- MoSeTe (P-6m2): SevenNet-l3i5+D3(BJ) (machine-learned potential) atomic volume 22.0 Å^3/atom
- ordered In0.75Ga0.25P (I-42m): vdW-DF-cx density of states within about 0.2 eV of the Fermi energy 0.374 states/eV per atom
- Hf2ZrS2Se4, ultrathin sheet, uniaxial strain of +0.75% in the sheet plane, transverse to the shortest primitive vector: r2SCAN meta-GGA in-plane strain perpendicular to the loading direction -0.147 %
- RuCoNi2Si8 (Cmmm): r2SCAN meta-GGA atomic volume 13.3 Å^3/atom
- columbite-type SnO2: optB88-vdW bulk modulus B 153 GPa; vs expt.: bulk modulus 208 GPa (powder, X-ray diffraction in a diamond anvil cell)
- CoAgCu (Imm2), at 6 GPa: GGA-PBEsol atomic volume 12.5 Å^3/atom
- In2Ga2N3Sb (P3m1): DFT-LDA (remark: doubtful: it includes the strain energy of another functional's geometry) enthalpy of formation -0.23 eV atom⁻¹
- Zr8Mo4CN3 (P-3m1): PET-OMAD-S (machine-learned potential) atomic volume 15.6 Å^3/atom
- α-CsCl, under biaxial strain of +1.5% in the (110) plane, other dimensions fixed: GGA-PBE E_strain 1.284 meV/atom, ⟨σ∥⟩ (tension positive) 0.459 GPa
- CoIr2 (P-3m1), (0001) in-plane biaxial strain of +2%: r2SCAN meta-GGA density of states within about 0.2 eV of the Fermi energy 0.997 states/eV per atom, Fermi-surface average of vF 4.671 10⁵ m/s, spin polarisation near the Fermi level -21.84 %, maximum spin magnetic moment on a single atom 1.851 μB
- Pb3CdS4 (R-3m): PET-MAD-S 1.6 (machine-learned potential) atomic volume 25.0 Å^3/atom
- CaMgSn2 (P4/mmm), constrained to the CaZnSn2 lattice: GGA-PBE density of states within about 0.2 eV of the Fermi energy 0.417 states/eV per atom
- PbGeZr2O6 (P4/mmm): PBE0@PBE calculated bandgap energy 3.80 eV
- Mo6PbS8 (R-3), (0001) in-plane biaxial strain of +2.4%: GFN1-xTB (tight binding) atomic volume 20.6 Å^3/atom; vs expt.: unstrained Mo6PbS8 (R-3): volume 18.63 Å³/atom (diffraction)
- GdFe12B6 (R-3m): PBE+U net magnetization 0.64 Bohr magnetons per atom
- V3Mn3Sn2 (Pm), at 7.5 GPa: GGA-PBEsol atomic volume 13.4 Å^3/atom